Calculated properties

Within HSE06, chromium(III) tantalate [I4$_{1}$md, no. 109] is found to have a calculated min. direct gap of 4.06 eV, a crystal density of 7.59 g/cc and an energy relative to competing phases of -17 meV atom⁻¹. In the lab, CrTaO4 (alloy, P42/mnm) shows a band gap of 2.82 eV (UV-vis diffuse reflectance).
RhSbAs [P2$_{1}$/c, no. 14] was studied in r2SCANh, where its calculated min. direct gap equals 0.87 eV, its crystal density equals 8.52 g/cc and its energy relative to competing phases equals -24 meV atom⁻¹. As measured, RhSbAs (P21/c) has a band gap of 0.4 eV (ceramic, 300 to 500 K, thermal gap, approximate, resistivity vs temperature) and a density of 8.55 g/cm³ (arsenopyrite, 298 K).
Within HSE06, Gd$_{2}$SCl$_{4}$ [C2/c, no. 15] is found to have a calculated min. direct gap of 4.72 eV.
SrMg2As2 [P-3m1] was studied in HSE06, where its calculated min. direct gap equals 2.32 eV.
Within HSE06, TiV3O9 [Cc] is found to have a calculated min. direct gap of 1.84 eV, a crystal density of 2.83 g/cc and an energy relative to competing phases of 39 meV atom⁻¹.
Zn2As2O7 [C2/m] was studied in HSE06, where its calculated min. direct gap equals 4.64 eV.
UN2 [Fm-3m] was studied in HSE06, where its calculated min. direct gap equals 1.76 eV.
Within HSEsol, chalcopyrite MgSnAs2 [I-42d] is found to have a calculated min. direct gap of 1.28 eV, a crystal density of 4.50 g/cc and an energy relative to competing phases of -25 meV atom⁻¹.